Simulation summary

We ran SevenNet-0 (machine-learned potential) on monoclinic Co$_{2}$NiSi$_{3}$P$_{6}$ in C2 (+2.4% (010) biaxial strain) (remark: doubtful: it relaxed to a cell whose proportions differ from the given one's by over 8%; without LO-TO splitting) and found that its highest phonon wavenumber at q = 0 (without LO–TO splitting) is 450 cm^-1. When trigonal SiC (silicon carbide) in P3m1 (+1.5% (11$\bar{2}$0) biaxial strain) is calculated with Tersoff (force field) (remark: without LO-TO splitting), the highest phonon wavenumber at q = 0 (without LO–TO splitting) is 980 cm^-1. Experiment gives unstrained SiC (3-layer polytype, F-43m) a highest zone-centre phonon of 795 cm⁻¹ (Raman). When RbCd2BO3BrCl in R3 is calculated with MACE-MPA-0 (machine-learned potential) (remark: without LO-TO splitting), the highest phonon wavenumber at q = 0 (without LO–TO splitting) is 1182 cm^-1. We ran HSE06 hybrid DFT on tetragonal In$_{2}$GaAsBi$_{2}$ in I$\bar{4}$m2 (constrained to the In$_{2}$GaAsSb$_{2}$ lattice) (remark: without LO-TO splitting) and found that its highest phonon wavenumber at q = 0 (without LO–TO splitting) is 215 cm^-1. When T′-lanthanum cuprate (+3% equibiaxial strain in (110), other strain components zero) is calculated with DFT (PBEsol) (remark: without LO-TO splitting), the highest phonon wavenumber at q = 0 (without LO–TO splitting) is 458 cm^-1. Experimentally, unstrained La2CuO4 (Cmce) has a highest zone-centre phonon of 684 cm⁻¹ (10 K, infrared reflectance with Kramers-Kronig analysis). When orthorhombic Rb$_{3}$CuI$_{2}$ in Immm (+0.5% (001) biaxial strain) is calculated with LDA+U (remark: without LO-TO splitting), the highest phonon wavenumber at q = 0 (without LO–TO splitting) is 93 cm^-1. When hexagonal BaAuSn in P6$_{3}$/mmc (+1.5% (11$\bar{2}$0) biaxial strain) is calculated with PET-MAD-S 1.6 (machine-learned potential) (remark: without LO-TO splitting), the highest phonon wavenumber at q = 0 (without LO–TO splitting) is 140 cm^-1. We ran DFT (PBEsol) on orthorhombic AgAuCuSbSe$_{4}$ in P222 (remark: without LO-TO splitting) and found that its highest phonon wavenumber at q = 0 (without LO–TO splitting) is 177 cm^-1. When monoclinic InAsS in P2$_{1}$/m is calculated with DFT (PBEsol) (remark: without LO-TO splitting), the highest phonon wavenumber at q = 0 (without LO–TO splitting) is 272 cm^-1. We ran DFT (PBEsol) on orthorhombic HfZr$_{3}$Ag$_{8}$ in Immm (remark: without LO-TO splitting) and found that its highest phonon wavenumber at q = 0 (without LO–TO splitting) is 201 cm^-1. We ran r2SCAN meta-GGA on trigonal ScInAlN$_{3}$ in P3m1 (-0.75% [1$\bar{1}$00] uniaxial strain) (remark: without LO-TO splitting) and found that its highest phonon wavenumber at q = 0 (without LO–TO splitting) is 687 cm^-1. We ran HSE06 hybrid DFT on cubic NaPd$_{2}$ in Fd$\bar{3}$m (remark: without LO-TO splitting) and found that its highest phonon wavenumber at q = 0 (without LO–TO splitting) is 269 cm^-1. We ran r2SCAN meta-GGA on tetragonal Ba$_{3}$Ca$_{2}$Bi$_{2}$O$_{2}$ in P$\bar{4}$m2 (remark: without LO-TO splitting) and found that its highest phonon wavenumber at q = 0 (without LO–TO splitting) is 368 cm^-1. We ran DFT (PBEsol) on orthorhombic InAl$_{4}$P$_{5}$ in Imm2 (under +2.25% shear between [100] and [001]) (remark: without LO-TO splitting) and found that its highest phonon wavenumber at q = 0 (without LO–TO splitting) is 446 cm^-1. When cubic IrRhCdAl in F$\bar{4}$3m is calculated with HSE06 hybrid DFT (remark: without LO-TO splitting), the highest phonon wavenumber at q = 0 (without LO–TO splitting) is 257 cm^-1. When orthorhombic WNi$_{2}$ in Immm is calculated with HISS (remark: without LO-TO splitting), the highest phonon wavenumber at q = 0 (without LO–TO splitting) is 285 cm^-1. When rhombohedral CNH$_{6}$F in R3m (+1.5% equibiaxial strain in (0001), other strain components zero) is calculated with rVV10 (remark: without LO-TO splitting), the highest phonon wavenumber at q = 0 (without LO–TO splitting) is 3047 cm^-1. When trigonal Ag$_{3}$PO$_{4}$ (silver orthophosphate) in P$\bar{3}$m1 (+1% [11$\bar{2}$0] uniaxial strain) is calculated with PET-OMAD-S (machine-learned potential) (remark: without LO-TO splitting), the highest phonon wavenumber at q = 0 (without LO–TO splitting) is 967 cm^-1. We ran r2SCAN meta-GGA on monoclinic Be$_{2}$SnGeSb$_{2}$As$_{2}$ in C2 (remark: without LO-TO splitting) and found that its highest phonon wavenumber at q = 0 (without LO–TO splitting) is 513 cm^-1. When β1-Cu3Al in Fm-3m (+0.75% uniaxial strain along [111]) is calculated with EAM (force field) (remark: without LO-TO splitting), the highest phonon wavenumber at q = 0 (without LO–TO splitting) is 396 cm^-1. We ran PET-MAD-S 1.6 (machine-learned potential) on tetragonal KIF in I4/mmm (remark: without LO-TO splitting) and found that its highest phonon wavenumber at q = 0 (without LO–TO splitting) is 303 cm^-1. We ran r2SCAN meta-GGA on trigonal InGaAs$_{2}$ in P3m1 (remark: without LO-TO splitting) and found that its highest phonon wavenumber at q = 0 (without LO–TO splitting) is 267 cm^-1. We ran PET-OMat-S (machine-learned potential) on Cu3Au-type PtNi$_{3}$ (+2% equibiaxial strain in (110), other strain components zero) (remark: without LO-TO splitting) and found that its highest phonon wavenumber at q = 0 (without LO–TO splitting) is 235 cm^-1. When hexagonal Cu$_{3}$As (tricopper arsenide) in P6$_{3}$22 is calculated with HSE06 hybrid DFT (remark: without LO-TO splitting), the highest phonon wavenumber at q = 0 (without LO–TO splitting) is 245 cm^-1. When hexagonal LaPtSb in P6$_{3}$mc is calculated with MACE-MPA-0 (machine-learned potential) (remark: without LO-TO splitting), the highest phonon wavenumber at q = 0 (without LO–TO splitting) is 159 cm^-1. We ran PET-MAD-S 1.6 (machine-learned potential) on CdAlF6 in R-3 (remark: without LO-TO splitting) and found that its highest phonon wavenumber at q = 0 (without LO–TO splitting) is 584 cm^-1. We ran r2SCAN meta-GGA on orthorhombic AgAlO$_{2}$ (silver aluminum oxide) in Pna2$_{1}$ (remark: without LO-TO splitting) and found that its highest phonon wavenumber at q = 0 (without LO–TO splitting) is 871 cm^-1. Measurements on AgAlO2 (3-layer polytype, R-3m) find a highest zone-centre phonon of 711 cm⁻¹ (powder, Raman). When monoclinic BaSrSb$_{2}$As$_{2}$ in Pm is calculated with MACE-MPA-0 (machine-learned potential) (remark: without LO-TO splitting), the highest phonon wavenumber at q = 0 (without LO–TO splitting) is 143 cm^-1. We ran PET-MAD-S 1.6 (machine-learned potential) on MgZn3Se2Te2 in P3m1 (remark: without LO-TO splitting) and found that its highest phonon wavenumber at q = 0 (without LO–TO splitting) is 323 cm^-1. When trigonal SnHfS$_{2}$Se$_{2}$ in P3m1 (constrained to the SnPtS$_{2}$Se$_{2}$ lattice) is calculated with r2SCAN+rVV10 (remark: without LO-TO splitting), the highest phonon wavenumber at q = 0 (without LO–TO splitting) is 347 cm^-1. We ran r2SCAN meta-GGA on monoclinic CsNaGe$_{2}$H$_{6}$ in Pm (remark: without LO-TO splitting) and found that its highest phonon wavenumber at q = 0 (without LO–TO splitting) is 1849 cm^-1. When tetragonal ScAsO$_{4}$ (scandium arsenate) in I4$_{1}$/a is calculated with MACE-MPA-0 (machine-learned potential) (remark: without LO-TO splitting), the highest phonon wavenumber at q = 0 (without LO–TO splitting) is 755 cm^-1.